{"formula": "molybdenum(VI) oxide", "sg": "P6/mmm", "measured": "MoO3 (Pnma): volume 12.69 Å³/atom (diffraction)", "xc": "r²SCAN", "volume [Å³/atom]": 14.9}
{"formula": "Zr2PtZn", "sg": "P4mm", "xc": "GGA-PBEsol", "volume [Å³/atom]": 18.1}
{"formula": "SnSi₂O₆", "sg": "C2", "xc": "rigid-ion Morse (force field)", "remark": "doubtful: it relaxed to a cell whose proportions differ from the given one's by over 8%", "volume [Å³/atom]": 14.8}
{"formula": "SnGe2", "sg": "P-3m1", "xc": "GGA-PBE", "volume [Å³/atom]": 27.9}
{"formula": "BiSb₅Te₉", "sg": "Cm", "xc": "PET-OMat-S+D3(BJ) (machine-learned potential)", "volume [Å³/atom]": 32.4}
{"formula": "LaCu2Si2", "sg": "I4/mmm", "xc": "GGA-PBEsol", "volume [Å³/atom]": 16.6}
{"formula": "CSi3", "sg": "R3m", "xc": "Tersoff (force field)", "volume [Å³/atom]": 14.5}
{"formula": "SnZnLi₃Pt₃", "sg": "Pmm2", "xc": "GGA-PBEsol", "volume [Å³/atom]": 15.0}
{"formula": "ordered SrZr₀.₅Ti₀.₅O₃", "sg": "Fm3̄m", "xc": "RPBE", "volume [Å³/atom]": 13.6}
{"formula": "ordered Cd₀.₇₅Hg₀.₂₅S", "sg": "Cm", "xc": "PET-OMat-S (machine-learned potential)", "volume [Å³/atom]": 26.4}
{"formula": "ordered Mg₀.₅Zn₀.₅Ge₀.₅Si₀.₅O₃", "sg": "R3", "xc": "PBE+D3(BJ)", "volume [Å³/atom]": 9.6}
{"formula": "cubic ZIS", "sg": "Fd3̄m", "measured": "volume 21.21 Å³/atom (diffraction)", "xc": "GGA-PBE", "volume [Å³/atom]": 22.1}
{"formula": "ordered InAs₀.₂₅Sb₀.₇₅", "sg": "P4̄3m", "xc": "PET-OMat-S (machine-learned potential)", "volume [Å³/atom]": 34.8}
{"formula": "NaSi₂N₃", "sg": "Cmc2₁", "measured": "volume 10.59 Å³/atom (293 K, diffraction)", "xc": "GGA-PBEsol", "volume [Å³/atom]": 10.6}
{"formula": "AlN", "sg": "Fm-3m", "measured": "AlN (P63mc): volume 10.43 Å³/atom (diffraction)", "xc": "r2SCAN+rVV10", "volume [Å³/atom]": 8.2}
{"formula": "zinc-blende cadmium(II) oxide", "measured": "CdO (Fm-3m): volume 12.94 Å³/atom (diffraction)", "xc": "GGA-PBEsol", "volume [Å³/atom]": 16.3}
{"formula": "cobalt monoboride", "sg": "Pnma", "measured": "volume 7.86 Å³/atom (diffraction)", "xc": "MACE-MPA-0 (machine-learned potential)", "volume [Å³/atom]": 7.8}
{"formula": "ordered Ga₀.₅Al₀.₅BN₂", "sg": "P3m1", "xc": "GGA-PBEsol", "volume [Å³/atom]": 8.4}
{"formula": "In4As3P", "sg": "P-43m", "xc": "LAK", "volume [Å³/atom]": 29.1}
{"formula": "NiCo₂RuSi₈", "sg": "Pmmm", "xc": "GGA-PBEsol", "volume [Å³/atom]": 13.2}
{"formula": "B₂NP", "sg": "R3m", "xc": "SevenNet-0 (machine-learned potential)", "volume [Å³/atom]": 8.7}
{"formula": "Au", "sg": "Fm-3m", "measured": "volume 16.88 Å³/atom (293 K, diffraction)", "xc": "PET-OMAD-S (machine-learned potential)", "volume [Å³/atom]": 16.9}
{"formula": "CsAuZrN2", "sg": "P-4m2", "xc": "GGA-PBE", "volume [Å³/atom]": 22.6}
{"formula": "silver perrhenate scheelite", "measured": "volume 14.18 Å³/atom (297 K, diffraction)", "xc": "r²SCAN", "volume [Å³/atom]": 13.9}
{"formula": "NiCoP₂", "sg": "Pmma", "xc": "PET-OMat-S (machine-learned potential)", "volume [Å³/atom]": 12.2}
{"formula": "ordered Al₀.₅Ga₀.₅N", "sg": "Pmc2₁", "xc": "GGA-PBEsol", "volume [Å³/atom]": 10.9}
{"formula": "IGZO", "sg": "R3m", "xc": "GGA-PBEsol", "volume [Å³/atom]": 11.7}
{"formula": "Nb", "sg": "Im-3m", "measured": "volume 17.98 Å³/atom (diffraction)", "xc": "GGA-PBE", "volume [Å³/atom]": 18.1}
{"formula": "defect chalcopyrite cadmium thiogallate", "measured": "volume 22.37 Å³/atom (diffraction)", "xc": "PET-OMAD-S (machine-learned potential)", "volume [Å³/atom]": 22.2}
{"formula": "Ga3AlN4", "sg": "Pm", "xc": "PET-OMAD-S (machine-learned potential)", "volume [Å³/atom]": 11.2}
{"formula": "ordered Ge₀.₃₇₅Si₀.₆₂₅", "sg": "Cm", "xc": "PET-OMAD-S (machine-learned potential)", "volume [Å³/atom]": 20.9}
{"formula": "β-PbO", "sg": "Pbcm", "measured": "volume 19.22 Å³/atom (diffraction)", "xc": "r2SCAN+rVV10", "volume [Å³/atom]": 19.2}